Calculated properties

At the r2SCANh level, Ga16Sn7GeO40 (Pmm2) shows a formation energy of -1.93 eV per atom.
At the r2SCAN meta-GGA level, CaZn(CO3)2 (P-4n2) shows a formation energy of -1.98 eV per atom.
At the HSE06 hybrid DFT level, Ca3PbO (P63/mmc) shows a formation energy of -1.60 eV per atom.
At the r2SCAN meta-GGA level, orthorhombic BiF3 shows a formation energy of -2.62 eV per atom. In experiments on BiF3 (Pnma), the formation enthalpy is -899.6 kJ/mol (solution calorimetry).
At the r2SCAN meta-GGA level, chalcopyrite GaAlP2 shows a formation energy of -0.63 eV per atom.
According to r2SCAN+D4, hexagonal GeSb2Te4 (R-3m) has a formation energy of -0.10 eV per atom. In the lab, it shows a formation enthalpy of -79.14 kJ/mol (layered tetradymite-like, 298 K, silver-saturated, extrapolated from 455-505 K, EMF of galvanic cells).
According to r2SCAN meta-GGA, Cr2Be3Si (P4332) has a formation energy of -0.22 eV per atom.
At the r2SCAN meta-GGA level, CsPt8Si8 (C2/m) shows a formation energy of -0.64 eV per atom.
According to r2SCAN meta-GGA, Pb3TiO5 (Pmc21) has a formation energy of -1.95 eV per atom.
According to HSE06 hybrid DFT, Mg3ZnO4 (P63/mmc) has a formation energy of -2.43 eV per atom.
According to r2SCANh, Mg7Be8GaS16 (P2) has a formation energy of -1.32 eV per atom.
According to r2SCAN+rVV10, NaZn3GaSe5 (P212121) has a formation energy of -0.86 eV per atom.
At the r2SCAN meta-GGA level, A15 Fe (Pm-3n) shows a formation energy of 0.08 eV per atom.
At the r2SCAN meta-GGA level, Zr4TlC3Sb (R3m) shows a formation energy of -0.79 eV per atom.
According to r2SCAN+rVV10, Ru4TeSe7 (R3) has a formation energy of -0.51 eV per atom.
At the DFT (PBEsol) level, VMoAl3Si (Pc) shows a formation energy of -0.29 eV per atom.